Task: estimate the EAM (force field) result for Co₂Pb₃ (P3̄m1) (remark: doubtful: it relaxed to a cell whose proportions differ from the given one's by over 8%).
Answer: V/N 23.5 Å³ per atom

Task: estimate the DFT-PBEsol result for Sn₆SSe₃Te₂ (P3m1).
Answer: V/N 27.2 Å³ per atom

Task: estimate the DFT-r2SCAN result for moncheite (PtTe₂).
Answer: V/N 25.9 Å³ per atom
As measured, it has a volume of 24.43 Å³/atom (diffraction).

Task: estimate the DFT-PBEsol result for ZnLuAlSe4 (I-4).
Answer: V/N 26.4 Å³ per atom